{"compound": "Li2TaNbO6", "space_group": "R-3", "method": "GGA-PBEsol", "elastic Debye temperature [K]": 610.0}
{"compound": "Sc2Ge2Se5", "space_group": "P-3m1", "method": "rev-vdW-DF2", "lattice constant a [Å]": 3.915, "lattice constant c [Å]": 15.92, "density [g/cm³]": 4.951, "mean distance to the nearest neighbour [Å]": 2.720, "mean distance from Se to its 3 nearest neighbours [Å]": 2.732}
{"compound": "Ag3HgLi12", "space_group": "Pm-3m", "method": "PW91", "formation energy [eV/atom]": -0.22}
{"compound": "MoW2S6", "system": "neutral Mo vacancy in a sheet, 36-atom cell", "method": "PBE+rVV10L", "ionization energy [eV]": 5.66}
{"compound": "(11-20)-oriented TiNb4AlC2 surface", "space_group": "P-6m2", "system": "7.7 Å film", "method": "vdW-DF-cx", "remark": "doubtful: it includes the strain energy of another functional's geometry", "surface energy [J/m2]": 2.99}
{"compound": "(111)-oriented PdCd3 surface", "space_group": "Pm-3m", "system": "7.2 Å film", "method": "GGA-PBEsol", "surface energy [J/m2]": 0.77}
{"compound": "Bi3SbS2Te4", "system": "sheet", "method": "GGA-PBE", "remark": "doubtful", "electron affinity [eV]": 4.10}
{"compound": "In2AlPAs2", "space_group": "P3m1", "system": "Pb substituting for In (next to 1 As and 3 P), 1 in 8", "method": "GGA-PBE", "remark": "doubtful: the moment doesn't fit the electron count, so bands are partly filled on this k-mesh", "net spin moment of the cell [μB]": 0.666, "largest spin moment on one atom [μB]": 0.074}
{"compound": "(11-20)-oriented MgCd3SSe3 surface", "space_group": "R3m", "system": "4.2 Å film", "method": "RPBE", "ionization energy [eV]": 5.88}
{"compound": "(11-20)-oriented Al2CS surface", "space_group": "R3m", "system": "6.9 Å film", "method": "r2SCAN meta-GGA", "remark": "doubtful: it includes the strain energy of another functional's geometry", "surface energy [J/m2]": 1.33}
{"compound": "(100)-oriented LaSi2TaO8 surface", "space_group": "I-4m2", "system": "6.9 Å film", "method": "GGA-PBEsol", "surface energy [J/m2]": 0.53}
{"compound": "(001)-oriented rock-salt NbC surface", "system": "11.2 Å film", "method": "GGA-PBE", "surface energy [J/m2]": 1.45, "lab value": "NbC (Fm-3m): mean surface energy = 2.35 J/m²"}
{"compound": "Mg2SnGeO6", "space_group": "R3", "system": "indium dopant on a germanium site (In_Ge), 1 in 4", "method": "PBEsol+D3", "remark": "doubtful: it includes the strain energy of another functional's geometry", "substitution energy [eV]": 2.70}
{"compound": "ordoñezite (ZnSb2O6)", "system": "(100)-oriented surface, 7.0 Å film", "method": "GGA-PBEsol", "mean distance to the nearest neighbour [Å]": 1.962, "distance between the film's outermost nuclei [Å]": 6.915, "shortest distance between two atoms [Å]": 1.894}
{"compound": "(11-20)-oriented ordered AlAs0.5Sb0.5 surface", "space_group": "R3m", "system": "8.4 Å film", "method": "GGA-PBEsol", "mean distance to the nearest neighbour [Å]": 2.502, "distance between the film's outermost nuclei [Å]": 7.255, "shortest distance between two atoms [Å]": 2.440}
{"compound": "scheelite HfGeO4", "system": "aluminum dopant on a germanium site (Al_Ge), 1 in 4", "method": "GGA-PBE", "lattice constant a [Å]": 4.905, "lattice constant c [Å]": 10.60, "mean distance from the doped site to its 4 nearest neighbours [Å]": 1.814, "change in volume per atom [%]": -0.215}
{"compound": "SnSSe", "space_group": "C2/m", "system": "sheet, 1 layer", "method": "HSE06 hybrid DFT", "computed band gap [eV]": 1.68, "lab value": "SnSSe (alloy, P-3m1): band gap = 1.59 eV (nanostructure, diffuse reflectance)"}
{"compound": "YCI", "system": "neutral iodine vacancy defect (v_I) in a sheet, 24-atom cell", "method": "DFT-LDA", "density of states within about 0.4 eV of the Fermi level [states/eV per atom]": 0.283}
{"compound": "ordered GeSe0.75S0.25", "system": "sheet", "method": "WC", "remark": "doubtful: it includes the strain energy of another functional's geometry", "energy of mixing from GeSe and GeS as such sheets [meV/atom]": 5.821}
{"compound": "ordered Al0.5In0.5", "space_group": "R-3m", "system": "zinc dopant on an indium site (Zn_In), 1 in 16", "method": "GGA-PBE", "remark": "doubtful", "lattice constant c [Å]": 14.74, "change in volume per atom [%]": -1.633}
{"compound": "(11-20)-oriented BaAg2Ga surface", "space_group": "R-3m", "system": "9.1 Å film", "method": "MACE-MPA-0 (machine-learned potential)", "surface energy [J/m2]": 0.58}
{"compound": "LaB4C2", "space_group": "Amm2", "system": "Zr substituting for La, 1 in 4", "method": "MACE-MPA-0 (machine-learned potential)", "substitution energy [eV]": 2.95}
{"compound": "YScN2", "space_group": "C2/m", "system": "hafnium dopant on an yttrium site (Hf_Y), 1 in 8", "method": "GGA-PBEsol", "lattice constant a [Å]": 10.89, "lattice constant b [Å]": 3.286, "lattice constant c [Å]": 5.697, "mean distance from the doped site to its 6 nearest neighbours [Å]": 2.248, "change in volume per atom [%]": -1.797}
{"compound": "(11-20)-oriented In2GaP3 surface", "space_group": "P3m1", "system": "8.1 Å film", "method": "HSE06@PBE", "electron affinity [eV]": 3.74}